Simulation summary

crystal & space group & system & functional & result & measured \\
\hline
W2Ir3Ni3 & P-6m2 & - & PBEsol & volume per atom 13.1 A^3/atom & - \\
RbSbTe2 & R3m & - & r2SCAN & compression modulus 28 GPa & - \\
IrAuF6 & R-3, #148 & - & PBEsol & compression modulus 26 GPa & - \\
Ni2AuCuSn4 & P-3m1 & - & MACE-MPA-0 (machine-learned potential) & formation energy per atom -0.19 eV per atom & - \\
PdSn3P4 & Pmm2 & - & HSE06 & computed energy gap 0.00 eV & - \\
Cs2CdGeO4 & I-4 & - & rMGGAC & electron band mass 0.41 m_0 & - \\
In3PtAu2 & P4/mmm, #123 & on the lattice of Mg3PtAu2 & r2SCAN & electronic DOS in a window of about ±0.2 eV centered on the Fermi energy 0.256 states/eV per atom & - \\
CuZrF6 & I4/m & - & rev-vdW-DF2 & lowest ω_opt(Γ) (< 0 if imaginary) -38.70 cm-1 & - \\
Ba2CaTaO6 & C2/m, #12 & - & r2SCAN & volume per atom 15.4 A^3/atom & - \\
AlB2-type VB2 & P6/mmm, #191 & -0.8% biaxial strain in the (0001) plane & PBEsol & volume per atom 7.6 A^3/atom & unstrained VB2 (P6/mmm): volume = 7.93 Å³/atom (295 K, diffraction) \\
Cu2CdSiSeS3 & P1, #1 & - & PBEsol & hole eff. mass (directional harmonic avg.) 0.396 m_0 & - \\
Ti5Fe3 & Cmmm, #65 & - & MACE-MPA-0 (machine-learned potential) & Hill-averaged shear modulus GH 65.68 GPa; Young's modulus (Voigt–Reuss–Hill average) 173.1 GPa; ν_VRH 0.318; vL (polycrystal) 6.344 km s⁻¹; polycrystalline transverse sound velocity 3.277 km s⁻¹; Debye characteristic temperature from elastic data 455.3 K & - \\